DFT results

Crystal  Symmetry  Case  expt.  Functional  Remark  Result
ScInTa2O8  P2  -  -  r2SCAN meta-GGA  -  volume 11.9 Å³/atom
WSSe  No. 164  2D slab, N = 2 layers  WSSe (P3m1): optical gap = 1.9 eV (film, 1 layer, 0 K, photoluminescence)  r²SCAN+rVV10  -  calculated band gap 1.14 eV
Hf4CN  Cmmm  (010) surface, 11.3 Å film  -  DFT (PBEsol)  -  density of states within about 0.2 eV of the Fermi level 0.712 states/eV per atom
Cd2SeTe  No. 156  (11-20)-oriented surface, 6.7 Å slab  -  DFT (PBEsol)  -  mean distance to the nearest neighbour 2.640 Å; distance between the film's outermost nuclei 5.007 Å; shortest distance between two atoms 2.570 Å
In4TeSeS2  No. 8  -  -  SevenNet-l3i5+D3(BJ) (machine-learned potential)  -  bulk modulus 27 GPa
HgZn3S4  No. 115  neutral S antisite on the Hg site (S_Hg), +1.2% biaxial epitaxial strain on (001) (ordered-phase indexing), 32-atom simulation cell  -  HSE06@PBE  -  calculated widest gap near the Fermi level 1.905 eV; calculated gap between filled and empty levels 1.905 eV
NiTe  R-3m  -  NiTe (P63/mmc): volume = 18.45 Å³/atom (diffraction)  PBE+D3(BJ)  -  volume 20.3 Å³/atom
Ga4Se3S  No. 156  C incorporated on the Ga sublattice (C_Ga) (site 4 of 4), doped at 1 in 16, biaxially strained by +2% in the (0001) plane  -  PBE+D3(BJ)  doubtful  substitution energy 4.80 eV
HfTi7Si8  No. 6  neutral H interstitial (H_i), 32 atoms per supercell, pure elements as reference  -  PW91  doubtful: it includes the strain energy of another functional's geometry  formation energy 0.09 eV
lithium iodide  -  (001)-oriented film, about 15 Å thick, with copper in place of the outermost lithium  -  DFT (PBE)  -  ionization energy 4.30 eV
h-ScN  P63/mmc  -  ScN (Fm-3m): volume = 10.94 Å³/atom (diffraction)  PET-OMAD-S (machine-learned potential)  -  volume 13.1 Å³/atom
Ag3Pt  Pm-3m  (111) surface, 4.6 Å film  -  r2SCAN meta-GGA  doubtful: it includes the strain energy of another functional's geometry  surface energy 1.12 J/m2
HfNiGeSi  No. 11  -  -  DFT-LDA  doubtful: it includes the strain energy of another functional's geometry  formation energy -0.44 eV/atom
InAlSb2  No. 156  (11-20)-oriented surface, 4.5 Å slab  -  r²SCAN+D4  -  electron affinity 3.72 eV
Ta2BP  No. 166  (11-20)-oriented surface, 10.0 Å slab  -  DFT (PBE)  -  work function 4.43 eV
hafnium disilicide  -  (001)-oriented film, about 9 Å thick, with tantalum in place of the outermost hafnium  -  r2SCAN meta-GGA  -  density of states within about 0.2 eV of the Fermi level 0.309 states/eV per atom